Computed values

InSbSeTe2 [No. 44]; LAK; DOS within ~0.4 eV of E_F 0.395 states/eV per atom
AuAg3 [No. 187], v_Au (q = 0) center, 36-atom cell; PBEsol; DOS within ~0.4 eV of E_F 0.310 states/eV per atom
MgAg [No. 166], Zn_Mg center, 25% Zn; PBEsol; DOS within ~0.4 eV of E_F 0.316 states/eV per atom
TaMoSe2Te2 [P3m1], under +1.2% of biaxial strain in the (0001) plane; LDA; DOS within ~0.4 eV of E_F 0.416 states/eV per atom
HfZrC2 [No. 166]; PBEsol (remark: doubtful); DOS within ~0.4 eV of E_F 0.142 states/eV per atom
Zr2RuC [No. 194]; LDA; DOS within ~0.4 eV of E_F 0.639 states/eV per atom
Si3CGe2 [No. 119], C_Ge (q = 0) center, 30-atom cell; GFN1-xTB (tight binding); DOS within ~0.4 eV of E_F 0.058 states/eV per atom
YSc4N5 [No. 139], Cd_Y center, 1 in 5; r2SCAN+D3(BJ); DOS within ~0.4 eV of E_F 0.110 states/eV per atom
HfTi4N5 [No. 166], Ti_Hf (q = 0) center, 40-atom cell; r2SCAN+SOC; DOS within ~0.4 eV of E_F 0.402 states/eV per atom
CrGe2Se2S [No. 71]; WC; DOS within ~0.4 eV of E_F 0.294 states/eV per atom; spin polarisation near the Fermi level 95.08 %; maximum local spin moment 3.551 μ_B
InGaNAs [No. 156], P_As center (4-fold site), 1 in 8; PBE; DOS within ~0.4 eV of E_F 0.111 states/eV per atom
La3Co4Sn13 [Pm-3n], neutral Sn-on-Co antisite, 40-atom cell; LAK; DOS within ~0.4 eV of E_F 0.375 states/eV per atom
L12 yttrium trialuminide; AM05; DOS within ~0.4 eV of E_F 0.313 states/eV per atom
MnCo3 [R-3m]; LDA; DOS within ~0.4 eV of E_F 1.463 states/eV per atom; spin polarisation near the Fermi level -32.67 %; maximum local spin moment 2.408 μ_B; vs experiment: Co0.75Mn0.25 (alloy, Fm-3m): ordered moment 0.6 μB (for Co, average moment)
Nb3Ga2 [No. 127], Ta_Nb center (4-fold site), 1 in 18; revTPSS; DOS within ~0.4 eV of E_F 0.417 states/eV per atom
TiVCN [P4/mmm]; r²SCAN; DOS within ~0.4 eV of E_F 0.517 states/eV per atom
Pt2Ni6GeSi3 [Pm], neutral Pt vacancy (next to 7 Ni, 1 Pt and 5 Si), 24-atom cell; r²SCAN (remark: doubtful: the average over energy may be far from the value at the Fermi level itself, and can even change the other way); DOS within ~0.4 eV of E_F 0.368 states/eV per atom
Ni2CuInSb [No. 156], C_i (q = 0) center, 30-atom cell; PBEsol; DOS within ~0.4 eV of E_F 0.354 states/eV per atom
TiMoS4 [No. 187], In_Ti center, 1 in 4; optB88-vdW; DOS within ~0.4 eV of E_F 0.248 states/eV per atom
MnSb2Se4 [No. 2], v_Se (q = 0) center (site 4 of 4), 28-atom cell; optB86b-vdW (remark: not the ground state); DOS within ~0.4 eV of E_F 0.208 states/eV per atom; net spin magnetic moment per cell 19.72 μ_B; maximum local spin moment 4.208 μ_B
TiWCu2 [No. 99]; PBE; DOS within ~0.4 eV of E_F 0.925 states/eV per atom; E_mix (ref. TiCu and WCu, both P4/nmm) 61.63 meV per atom
Cd2TeSe [No. 123]; PBEsol+D3 (remark: doubtful); DOS within ~0.4 eV of E_F 0.279 states/eV per atom
GeSiCSn [No. 160], In_Si center, 1 in 7; rSCAN; DOS within ~0.4 eV of E_F 0.112 states/eV per atom
hexagonal rhenium diboride, Se_B center, 1 in 16; PBEsol; DOS within ~0.4 eV of E_F 0.158 states/eV per atom